First-principles data

r²SCAN0 gives TaNbO$_{5}$ (Cm) (under +4.5% shear between [001] and [010]) a calculated E$_{g}$^dir of 5.579 eV. RS-DDH gives C20H10N2 (P-1) (at 6 GPa) a calculated E$_{g}$^dir of 1.536 eV. HSE06+D3(BJ) predicts that C2H12F6N6Ti (C2/m) has a calculated E$_{g}$^dir of 4.630 eV. HSE06 predicts that rock-salt ZnO (ε_[001] = +1.5%, uniaxial) has a calculated E$_{g}$^dir of 3.814 eV, a strain energy of 0.900 meV atom⁻¹ and a tension-positive uniaxial stress of 1.966 GPa. As measured, unstrained ZnO (P63mc) has a band gap of 3.4 eV. evGW@r²SCAN gives C$_{4}$H$_{11}$NO$_{2}$Se (Pmn2$_{1}$) (lattice parameters set to C$_{4}$H$_{11}$NO$_{2}$S values) a calculated E$_{g}$^dir of 8.012 eV. TASK predicts that KInBa2Br6 (R3) has a calculated E$_{g}$^dir of 5.376 eV. RS-DDH predicts that C28H22O2S4 (P21/c) (at 0.5 GPa) has a calculated E$_{g}$^dir of 2.151 eV. B3PW91 gives RhBiSe (P2$_{1}$3) (external pressure of 1.5 GPa) a calculated E$_{g}$^dir of 1.652 eV and a median energy of optical excitations of 3.165 eV.